{"compound": "K3Au3Sb2 (potassium gold antimonide)", "space_group": "R-3m, rhombohedral", "method": "HSE06", "computed direct band gap [eV]": 1.56}
{"compound": "BaMg2Ga2N4 (barium magnesium gallium nitride)", "space_group": "P4/m, tetragonal", "method": "HSE06", "computed direct band gap [eV]": 2.88, "computed band gap in the presence of spin-orbit coupling [eV]": 2.86, "mass per unit volume [g/cc]": 5.29, "E_compound − E_competing phases [meV atom⁻¹]": -22}
{"compound": "Cu2SiS3", "space_group": "Cmc21, orthorhombic", "method": "B3LYP", "computed direct band gap [eV]": 2.92, "mass per unit volume [g/cc]": 3.70, "E_compound − E_competing phases [meV atom⁻¹]": -17, "experimental value": "density 3.81 g/cm³ (high-temperature form); Cu2SiS3 (Cc): band gap 2.56 eV (powder)"}
{"compound": "Sr3(AsO4)2", "space_group": "R-3m, rhombohedral", "method": "HSE06", "computed direct band gap [eV]": 6.21}
{"compound": "orthorhombic CaTiO3", "space_group": "Pnma, orthorhombic", "method": "HSE06", "computed direct band gap [eV]": 3.94, "experimental value": "smallest direct gap 3.5 eV (orthorhombic perovskite, Gamma-Gamma, approximate)"}
{"compound": "LaCuW2O8", "space_group": "P-1", "method": "HSE06", "computed direct band gap [eV]": 2.98, "computed band gap in the presence of spin-orbit coupling [eV]": 2.88, "mass per unit volume [g/cc]": 7.05, "E_compound − E_competing phases [meV atom⁻¹]": 10}
{"compound": "alpha-Ga2O3", "method": "PBE0", "computed direct band gap [eV]": 5.61, "mass per unit volume [g/cc]": 6.47, "E_compound − E_competing phases [meV atom⁻¹]": 29, "experimental value": "smallest direct gap 5.3 eV (α (corundum)), density 6.44 g/cm³ (alpha)"}
{"compound": "Cu2ZnSiTeS3", "space_group": "P1", "method": "r²SCAN", "computed direct band gap [eV]": 1.51}
{"compound": "Y3AlO6 (yttrium aluminum oxide)", "space_group": "Cmc21, orthorhombic", "method": "HSE06", "computed direct band gap [eV]": 6.22}
{"compound": "Na2MgSi3O8", "space_group": "P21", "method": "HSE06", "computed direct band gap [eV]": 6.24, "mass per unit volume [g/cc]": 2.58, "E_compound − E_competing phases [meV atom⁻¹]": 0}
{"compound": "Cu2GeTe2Se", "space_group": "Cmc21, orthorhombic", "method": "HSE06+D3", "computed direct band gap [eV]": 0.81, "mass per unit volume [g/cc]": 6.16, "E_compound − E_competing phases [meV atom⁻¹]": 33}
{"compound": "Ca2Ti3O8 (calcium titanium oxide)", "space_group": "C2/m, monoclinic", "method": "HSE06", "computed direct band gap [eV]": 4.63}
{"compound": "CaCoIO6", "space_group": "P312, trigonal", "method": "r²SCAN", "computed direct band gap [eV]": 2.35}
{"compound": "Sr2BeO3", "space_group": "Cmce", "method": "HSE06", "computed direct band gap [eV]": 5.63, "computed band gap in the presence of spin-orbit coupling [eV]": 5.50}
{"compound": "Na2(C3H6O4SCl)2·H2O", "space_group": "C2/c", "method": "HSE06", "computed direct band gap [eV]": 6.68}
{"compound": "Na2CuFeO4 (sodium copper iron oxide)", "space_group": "P2/m, monoclinic", "method": "HSE06", "computed direct band gap [eV]": 1.87, "mass per unit volume [g/cc]": 4.62, "E_compound − E_competing phases [meV atom⁻¹]": 66}
{"compound": "FeNbTe3 (iron niobium telluride)", "space_group": "P21/m, monoclinic", "method": "HSE06", "computed direct band gap [eV]": 0.46}
{"compound": "KGaTe2 (potassium gallium telluride)", "space_group": "I-42d, tetragonal", "method": "HSE06+D3", "computed direct band gap [eV]": 2.17, "computed band gap in the presence of spin-orbit coupling [eV]": 2.02, "mass per unit volume [g/cc]": 4.53, "E_compound − E_competing phases [meV atom⁻¹]": 77}
{"compound": "Ba3WO6 (barium tungsten oxide)", "space_group": "Fm-3m, cubic", "method": "HSE06", "computed direct band gap [eV]": 4.13}
{"compound": "Hf3SnO8 (hafnium tin oxide)", "space_group": "P-1, triclinic", "method": "HSE06", "computed direct band gap [eV]": 5.69}
{"compound": "ZnGa2GeN4", "space_group": "I-42m, tetragonal", "method": "HSE06", "computed direct band gap [eV]": 2.99, "computed band gap in the presence of spin-orbit coupling [eV]": 2.99, "experimental value": "ZnGa2GeN4 (alloy, P63mc): band gap 3.02 eV"}
{"compound": "MgSb2Te4", "space_group": "R-3m, rhombohedral", "method": "HSE06", "computed direct band gap [eV]": 0.95}
{"compound": "GaSi3C3N", "space_group": "Pm, monoclinic", "method": "HSE06", "computed direct band gap [eV]": 4.22, "computed band gap in the presence of spin-orbit coupling [eV]": 3.60}
{"compound": "AcAs (actinium arsenide)", "space_group": "Fm-3m, cubic", "method": "HSE06", "computed direct band gap [eV]": 0.72, "mass per unit volume [g/cc]": 7.55}
{"compound": "KCuThS3 (potassium copper thorium sulfide)", "space_group": "Cmcm, orthorhombic", "method": "HSE06", "computed direct band gap [eV]": 3.03, "experimental value": "optical gap 2.95 eV (at an unstated temperature, by optical spectroscopy)"}
{"compound": "K4CdAs2 (potassium cadmium arsenide)", "space_group": "R-3m, rhombohedral", "method": "HSE06+D3", "computed direct band gap [eV]": 1.48, "computed band gap in the presence of spin-orbit coupling [eV]": 1.36, "mass per unit volume [g/cc]": 2.76, "E_compound − E_competing phases [meV atom⁻¹]": 19}
{"compound": "ordered CdGe0.5Si0.5As2", "space_group": "I-4, tetragonal", "method": "HSE06", "computed direct band gap [eV]": 0.93, "computed band gap in the presence of spin-orbit coupling [eV]": 0.87}
{"compound": "RbSr(CO3)F", "space_group": "P-6m2", "method": "HSE06", "computed direct band gap [eV]": 5.98}
{"compound": "HfSi2O6", "space_group": "C2/c, monoclinic", "method": "HSE06", "computed direct band gap [eV]": 6.45}
{"compound": "SrZn2O3 (strontium zinc oxide)", "space_group": "Cmc21, orthorhombic", "method": "PBE0", "computed direct band gap [eV]": 4.01, "mass per unit volume [g/cc]": 5.17, "E_compound − E_competing phases [meV atom⁻¹]": 9}
{"compound": "high-temperature monoclinic BiPO4", "method": "HSE06", "computed direct band gap [eV]": 5.52}
{"compound": "cation-ordered wurtzite Zn3WN4", "method": "HSE06+D3", "computed direct band gap [eV]": 4.18, "mass per unit volume [g/cc]": 7.56, "E_compound − E_competing phases [meV atom⁻¹]": -88}